DFT-PBE run on 2H-gallium(III) phosphide, uniaxial strain ∥ [112̄0]: +2.4%, transverse dimensions constant finished: calculated bandgap = 1.03 eV; vs measured: GaP (P63mc): band gap 2.19 eV (nanostructure, film, 10 K, photoluminescence excitation)
DFT-PBEsol run on Ti3VO6 [Pm], +2% uniaxial strain along [010] finished: unit-cell parameter a = 4.845 Å, b lattice parameter = 2.961 Å, c-axis lattice parameter = 7.580 Å, mass per unit volume = 4.583 g/cc, mean distance to the closest neighbouring atom = 1.973 Å, shortest O–neighbor distance in the first coordination shell = 1.921 Å